Simulation summary

chalcopyrite silver indium sulfide in I-42d; r2SCAN; electronic permittivity by r2SCAN 6.61
Fe₅Co₄Ge in C2/m; r2SCAN; volume 12 Å³/atom
AlSiAs in R3m; r2SCAN; calculated band gap 1.3 eV
SrBi₂O₆ in P-31m; HSEsol; net moment 0.0 μB/atom
Tm₁₀Pb₄C₃ in I4/mmm; r2SCAN (remark: 4f moments left out); net moment 0.0 μB/atom
MgNiGe₂O₆ in R3, temperature: 300, grain: 50; Boltzmann equation in r2SCAN+U (remark: without scattering by spins); mean lattice thermal conductivity at 300 K by the Boltzmann equation in r2SCAN+U 16.50 W/(m K); lattice thermal conductivity in its worst direction at 300 K by the Boltzmann equation in r2SCAN+U 14.99 W/(m K); ratio of the best direction's lattice thermal conductivity to the worst's at 300 K by the Boltzmann equation in r2SCAN+U 1.15; mean lattice thermal conductivity in r2SCAN+U at 300 K in grains of 50 nm 6.9 W/(m K)
ferroelectric lithium niobate; Boltzmann equation in the hybrid HSE06; share of the lattice thermal conductivity that is tunnelling between modes at 300 K by the Boltzmann equation in HSE06 12.15 %; ratio of the best direction's lattice thermal conductivity to the worst's at 300 K by the Boltzmann equation in HSE06 1.39; lattice thermal conductivity in its worst direction at 300 K by the Boltzmann equation in HSE06 3.57 W/(m K); mean width of the phonons, as a share of their frequency, at 300 K by the Boltzmann equation in HSE06 3.51 %; mean lattice thermal conductivity in HSE06 at 300 K 4.03 W/(m K); vs measured: thermal conductivity 4.2 W/(m K) (300 K, may be up to 25% too high)
hexagonal gallium telluride in P6₃/mmc; r2SCAN+rVV10; volume 30 Å³/atom; vs measured: GaTe (C2/m): volume 29.94 Å³/atom (diffraction)
NbGeAs in P4/nmm, gap: HSE06, wavelength: 365, period: 100, width: 30, height: 200; Meep, on r2SCAN; wire-grid transmittance at 365 nm 47 %
high-temperature clinoenstatite (magnesium metasilicate); AMSET (on r2SCAN's bands); mobility of electrons in the photodiode 106.1 cm²/(V s); mobility of holes in the photodiode 3.8 cm²/(V s)
Ba₅Nb₄O₁₅ in P-3m1; HSEsol; calculated least direct gap 4.26 eV; calculated band gap with spin-orbit coupling 4.20 eV; density 6.46 g/cm³; energy above competing phases -41 meV/atom; vs measured: smallest direct gap 3.9 eV (powder, diffuse reflectance), band gap 3.78 eV (powder, diffuse reflectance)
YMg₂In₃ in Cmmm; r2SCAN; resistivity at 300 K of a square wire 8 nm wide in r2SCAN, with any correction for spin-orbit coupling 29.4 μΩ cm; Drude lifetime of the electrons at 300 K in r2SCAN, with any correction for spin-orbit coupling 11.6 fs; phonon-limited resistivity at 77 K by Ziman's formula in r2SCAN, with any correction for spin-orbit coupling 2.59 μΩ cm; plasma energy in r2SCAN, with any correction for spin-orbit coupling 5.57 eV; rise of the phonon-limited resistivity with temperature at 300 K in r2SCAN, with any correction for spin-orbit coupling 0.350 % per K; ratio of the highest to the lowest resistivity by direction in r2SCAN, with any correction for spin-orbit coupling 1.31